Simulation summary

Within HSE, tetragonal Be3ZnTe4 (I-42m) is found to have a computed bandgap energy of 2.73 eV.
Within r2SCAN+rVV10, trigonal C3HB2N2 (P-3m1) is found to have a bulk modulus K of 139 GPa.
Within r²SCAN, monoclinic WLi3Cs2As3Se (Pc) is found to have a density ρ of 4.65 g/cc, a formation energy with respect to competing phases of 32 meV atom⁻¹ and a crystal binding energy relative to isolated atoms of 3.31 eV atom⁻¹.
monoclinic ordered Ba2.5Sr0.5MgSi2O8 (C2) was studied in r²SCAN, where its computed lowest direct bandgap equals 5.54 eV.
Within r²SCAN, cubic ZnCo2W(110) (Fm-3m) is found to have an E_surf of 2.74 J/m^2.
Within r²SCAN, WMnIr6 (P-6m2) is found to have a shear elastic modulus of 178 GPa and a modulus of elasticity of 453 GPa.
monoclinic Os5Ti4Ge(310) (C2/m) was studied in r²SCAN, where its vacuum work function equals 4.19 eV.
orthorhombic MoNb5C6 (Pmma) was studied in r²SCAN, where its volume equals 11.1 Å3/atom.
orthorhombic PtNiV (Ama2) was studied in r²SCAN, where its highest magnetic moment on any atom equals 0.74 μB, its magnetization equals 0.00 T, its magnitude of the spin polarisation of the Fermi-level density of states equals 0.00 % and its E(lowest non-FM order) − E(FM) equals -14 meV per magnetic atom.
tetragonal AlNi3Fe2 (P4/mmm) was studied in r²SCAN, where its density ρ equals 7.63 g/cc, its formation energy with respect to competing phases equals 48 meV atom⁻¹, its crystal binding energy relative to isolated atoms equals 4.73 eV atom⁻¹ and its density of states at the Fermi level equals 0.49 per eV per atom.
cubic Mg6SbAsN2 (Fm-3m) was studied in r2SCAN+rVV10, where its computed bandgap energy equals 1.64 eV.
Within r2SCAN+U, high-pressure orthorhombic WO2(011) is found to have an E_surf of 1.71 J/m^2.
Within r2SCAN+rVV10, monoclinic Re3W2O2N8H5 (Cm) is found to have a volume of 9.1 Å3/atom.
A neutral vacant Cu site in orthorhombic Cu2GeTe2S (Imm2) (copper chemical potential at its upper limit) was studied in r²SCAN, where its defect formation enthalpy ΔHf equals 0.52 eV.
rhombohedral Mg2Sr2As2Se (R-3m) was studied in r²SCAN, where its density ρ equals 4.02 g/cc, its formation energy with respect to competing phases equals 1 meV atom⁻¹ and its crystal binding energy relative to isolated atoms equals 3.69 eV atom⁻¹.
trigonal GaCuNi2(0001) (P-3m1) (slab: large) was studied in r²SCAN, where its Ead of C using r²SCAN equals 4.52 eV, its CH3 adsorption energy (r2SCAN) equals 0.52 eV and its r2SCAN adsorption energy of C relative to that of CH3 equals 4.00 eV.
cubic ordered GaAs0.75P0.25 (P-43m) was studied in HSE, where its computed lowest direct bandgap equals 1.66 eV and its computed SOC-corrected band gap equals 1.56 eV. Measurements on GaAs0.75P0.25 (alloy, F-43m) find a band gap of 1.72 eV (film, photoluminescence).
Li6Bi7Te14 (P-3m1) was studied in r2SCAN+rVV10, where its computed bandgap energy equals 0.00 eV.
Within r²SCAN, a neutral O vacancy in MnTi2O4 (Pnnm) is found to have a change in net magnetic moment per vacancy of 2 μB.
monoclinic ZrTeO4 (P21/c) was studied in HSE, where its computed lowest direct bandgap equals 4.09 eV.
rhombohedral Ag14Cu3Ba2(10-11) (R-3m) was studied in RPBE, where its RPBE molecular adsorption energy of CO2 equals -0.21 eV.
Within the study of adsorption in HSE06+D4 (starting from r2SCAN's structures), trigonal Al3PdNi(01-11) (P3m1) is found to have a CO adsorption energy (HSE06+D4) of -1.59 eV.
SrCaSiO4 (Pnma) was studied in PBEsol, at the ground state's structure, where its estimated energy of the trivalent cerium 5d state below the bottom of the conduction band equals 0.31 eV.
Within HSE, orthorhombic CuF2 (Pnnm) is found to have a computed bandgap energy of 4.16 eV.